Computed values

* In4SnBi2Te in P4mm: r²SCAN+rVV10 average volume per atom 30 Å^3/atom
* Hf4Cd3PbN2 in P-3m1: DFT (LDA) average volume per atom 17 Å^3/atom
* SiC in I4cm: hybrid DFT (HSE06) average volume per atom 12 Å^3/atom [expt.: SiC (R3m): volume 10.35 Å³/atom (diffraction)]
* scheelite ScPO<sub>4</sub>: DFT (r2SCAN) average volume per atom 10 Å^3/atom [expt.: ScPO4 (I41/amd): volume 10.50 Å³/atom (diffraction)]
* LiHgZn<sub>2</sub>BS<sub>5</sub> in P1, #1: r²SCAN+rVV10 average volume per atom 18 Å^3/atom
* CsHf<sub>4</sub>Zr<sub>2</sub>N<sub>7</sub> in R-3m, #166: DFT (r2SCAN) average volume per atom 13 Å^3/atom
* Sc<sub>3</sub>Nb<sub>2</sub>Si<sub>3</sub> in P6<sub>3</sub>/mcm, #193: DFT (r2SCAN) average volume per atom 18 Å^3/atom
* NiHf(BO3)2 in Pnn2: r²SCAN+U average volume per atom 10 Å^3/atom
* CsGdIr<sub>4</sub>Si<sub>4</sub> in P4/mmm, #123: DFT (r2SCAN) average volume per atom 20 Å^3/atom
* LaIrGa in Pnma, #62: DFT (r2SCAN) average volume per atom 21 Å^3/atom
* Cu<sub>24</sub>Ge<sub>7</sub>Sb in Imm2, #44: DFT (r2SCAN) average volume per atom 13 Å^3/atom
* Be<sub>13</sub>C<sub>5</sub>N<sub>2</sub> in I-4m2, #119: DFT (r2SCAN) average volume per atom 7 Å^3/atom
* Zn<sub>2</sub>SnGeP<sub>4</sub> in I-4, #82: DFT (r2SCAN) average volume per atom 21 Å^3/atom
* Ta2Ga5Al in P21: r²SCAN+rVV10 average volume per atom 15 Å^3/atom
* Ag<sub>3</sub>ReO<sub>4</sub>Te in P2<sub>1</sub>3, #198: DFT (r2SCAN) average volume per atom 21 Å^3/atom
* YScGa in I4/mmm: DFT (r2SCAN) average volume per atom 24 Å^3/atom
* Pd<sub>15</sub>Te<sub>4</sub> in P2<sub>1</sub>3, #198: DFT (r2SCAN) average volume per atom 17 Å^3/atom
* NdCuO3 in Pbcm: DFT (r2SCAN) average volume per atom 13 Å^3/atom
* Fe3PtN in Pm-3m: DFT (r2SCAN) average volume per atom 11 Å^3/atom
* ThPd<sub>3</sub>Be<sub>2</sub> in P6/mmm, #191: DFT (r2SCAN) average volume per atom 15 Å^3/atom
* Li<sub>4</sub>UO<sub>5</sub> in I4/m, #87: r²SCAN+rVV10 average volume per atom 10 Å^3/atom
* RbHf2P3 in P-3m1: DFT (r2SCAN) average volume per atom 23 Å^3/atom
* TaNb2N3 in P-6: DFT (r2SCAN) average volume per atom 11 Å^3/atom
* CsIr<sub>2</sub>B<sub>2</sub> in I4/mmm, #139: DFT (r2SCAN) average volume per atom 21 Å^3/atom